{"formula": "Te-I", "case": "+1% biaxial strain parallel to (0001), zero out-of-plane strain", "xc": "DFT (PBE)", "remark": "doubtful: the gap is so narrow that the bands may be inverted", "hole conductivity effective mass (directional harmonic mean) [m_0]": 0.120, "experiment": "unstrained Te (P3121): hole mass 0.19 m_e"}
{"formula": "MgTiO3", "sg": "R3m", "xc": "B3LYP", "computed energy gap [eV]": 4.15, "experiment": "MgTiO3 (geikielite, R-3): band gap 3.7 eV"}
{"formula": "TiVO4", "sg": "I-4m2, No. 119", "case": "+2.25% biaxial strain parallel to (110), zero out-of-plane strain", "xc": "DFT (PBEsol)", "electronic density of states near the Fermi level (within about 0.2 eV) [states/eV per atom]": 0.554, "DOS spin polarization near EF [%]": 93.37, "maximum local spin moment [Bohr magnetons]": 0.957, "E_strained − E_unstrained [meV per atom]": 12.09, "average in-plane normal stress (+ tensile, − compressive) [GPa]": 7.968}
{"formula": "RuRhCo6", "sg": "Pmm2, No. 25", "case": "shear strain of +5.4% between the [010] and [001] directions", "xc": "r2SCAN meta-GGA", "electronic density of states near the Fermi level (within about 0.2 eV) [states/eV per atom]": 0.956, "DOS spin polarization near EF [%]": -35.39, "maximum local spin moment [Bohr magnetons]": 1.906}
{"formula": "zinc-blende ZnS", "sg": "F-43m, No. 216", "xc": "r2SCAN meta-GGA", "remark": "without LO-TO splitting", "ω_max(Γ) [1/cm]": 271, "experiment": "highest zone-centre phonon 277.5 cm⁻¹ (16 K, Raman scattering)"}
{"formula": "HfZrTa2Te8", "sg": "P2/m, No. 10", "case": "+2.4% strain applied along the [010] axis", "xc": "r²SCAN+D3(BJ)", "cell parameter a [Å]": 6.603, "b lattice parameter [Å]": 3.925, "unit-cell parameter c [Å]": 13.48, "crystallographic density Dx [g/cm^3]": 7.855, "mean nearest-neighbour distance [Å]": 2.834, "minimum first-shell distance around Hf [Å]": 2.849}
{"formula": "La2CoRuO6", "sg": "P21/c", "xc": "PBE+U", "average volume per atom [Å³ per atom]": 12.7}
{"formula": "CoPd3Si4", "sg": "Pm, No. 6", "case": "under 8 GPa", "xc": "DFT (PBE)", "cell parameter a [Å]": 5.484, "b lattice parameter [Å]": 3.274, "unit-cell parameter c [Å]": 6.040, "crystallographic density Dx [g/cm^3]": 7.511, "mean nearest-neighbour distance [Å]": 2.351, "average nearest-neighbor distance at the 10-coordinate Pd site [Å]": 2.622}